Calculations on Mn$_{5}$B$_{2}$ (C2/c) (uniaxial strain ∥ [010]: +3%, transverse dimensions constant) with PBEsol yield a magnetic moment of 0.27 μB per atom.

With PBEsol+SOC, we obtain for SnU (R$\bar{3}$m) (+1.6% strain applied along the [0001] axis) a magnetic moment of 0.91 μB per atom.

With HSEsol, we obtain for Co$_{2}$MnCrZr$_{2}$ (Cmcm) (+3% isotropic strain within the (100) plane) a magnetic moment of 1.16 μB per atom.

Calculations on GaCoVRu (F$\bar{4}$3m) with HSE06 yield a magnetic moment of 0.25 μB per atom. When GaCoVRu (alloy, Pm-3m) is measured, the saturation moment per atom is 0.21 μB (5 K, VSM magnetisation isotherm up to 40 kOe).

Calculations on Mn$_{6}$PbTe$_{7}$ (R3m) with r2SCAN yield a magnetic moment of 2.14 μB per atom.

Calculations on Ca2CrO4 (I4/mmm) with r2SCAN yield a magnetic moment of 0.29 μB per atom.

Calculations on NbCo3Ge2 (P63/mmc) with SOGGA yield a magnetic moment of 0.02 μB per atom.

Calculations on Zn$_{3}$Pt$_{2}$Ce (P6/mmm) with MS1 yield a magnetic moment of 0.16 μB per atom.

Calculations on orthorhombic CuSrO$_{2}$ (uniaxial strain ∥ [010]: +2%, transverse dimensions constant) with r2SCAN+rVV10 yield a magnetic moment of 0.25 μB per atom.

With LDA, we obtain for FeRh (I4$_{1}$/amd) a magnetic moment of 1.50 μB per atom. In the lab, FeRh (CsCl-type, Pm-3m) shows a saturation moment per atom of 1.85 μB (polycrystal, 52.0 at.% Rh; high-temperature ferromagnetic phase, extrapolated to 0 K, magnetization).

With HSE06, we obtain for PtCoF$_{6}$ (P$\bar{3}$1c) a magnetic moment of 0.38 μB per atom.

Calculations on FeKO$_{6}$Br (P312) (P = 5 GPa) with PBEsol+SOC yield a magnetic moment of 0.22 μB per atom.

With PBEsol+SOC, we obtain for ReCaF$_{6}$ (R$\bar{3}$) (-0.8% strain applied along the [0001] axis) a magnetic moment of 0.36 μB per atom.

Calculations on CuNi2In (I-4m2) (on the lattice of PtNi2In) with r2SCAN yield a magnetic moment of 0.00 μB per atom.

With HSE06, we obtain for Co3PtNi2 (P2/m) a magnetic moment of 1.36 μB per atom.

With r2SCAN+rVV10, we obtain for tetragonal bismuth iron oxide (-1.5% strain applied along the [100] axis) a magnetic moment of 0.00 μB per atom. As measured, BiFeO3 (perovskite) has a saturation moment per atom of 0.01 μB (in a saturating field, 5 K, weak ferromagnetism of canted antiferromagnet, epitaxial film, SQUID magnetometry).

With LDA, we obtain for ReF6 (P-31m) a magnetic moment of 0.14 μB per atom.

With PBEsol, we obtain for Ni$_{4}$Pd$_{5}$ (Immm) a magnetic moment of 0.50 μB per atom.

With MS-PBEl, we obtain for Ru4FeAl3 (P4/mmm) (-1.5% uniaxial strain along [001]) a magnetic moment of 0.00 μB per atom.

With r2SCAN, we obtain for Zn$_{2}$BeNiS$_{4}$ (I$\bar{4}$2m) a magnetic moment of 0.25 μB per atom.

With PBEsol+SOC, we obtain for Pd$_{7}$Pt$_{3}$Fe$_{2}$ (C2/m) a magnetic moment of 0.74 μB per atom.

With PBEsol, we obtain for Lu3MnFeSb3O14 (R-3m) (on the lattice of La3MnFeSb3O14) a magnetic moment of 0.41 μB per atom.

With MS-B86bl, we obtain for FeLa$_{2}$MgO$_{6}$ (C2/m) a magnetic moment of 0.20 μB per atom.

With r2SCAN, we obtain for CoMo (Pm$\bar{3}$m) (lattice fixed to that of TiCo) a magnetic moment of 1.20 μB per atom.

Calculations on Fe$_{3}$Ta$_{2}$Zr (P4/mmm) with HSE06 yield a magnetic moment of 0.63 μB per atom.

With PBEsol, we obtain for AlCoFe (I4mm) a magnetic moment of 1.05 μB per atom.

Calculations on Pt$_{2}$Fe$_{5}$ (C2/m) (lattice fixed to that of Fe$_{5}$Co$_{2}$) with TM yield a magnetic moment of 1.74 μB per atom.

Calculations on GaPu (I4/mmm) with PBEsol+D3(BJ)-ATM (remark: doubtful: it relaxed to a cell whose proportions differ from the given one's by over 8%) yield a magnetic moment of 2.53 μB per atom.

Calculations on Sr2FeTaO6 (P4/mmm) (+2% biaxial strain in the (001) plane) with HSE06 yield a magnetic moment of 0.50 μB per atom.

With r2SCAN, we obtain for GaMn$_{2}$AgTe$_{4}$ (I$\bar{4}$2m) (lattice fixed to that of AgCd$_{2}$GaTe$_{4}$) a magnetic moment of 1.25 μB per atom.

Calculations on Rh$_{6}$CoTa (P4/mmm) with HSE06 yield a magnetic moment of 0.41 μB per atom.

Calculations on AlCoIrMn (F$\bar{4}$3m) with PBEsol yield a magnetic moment of 1.00 μB per atom.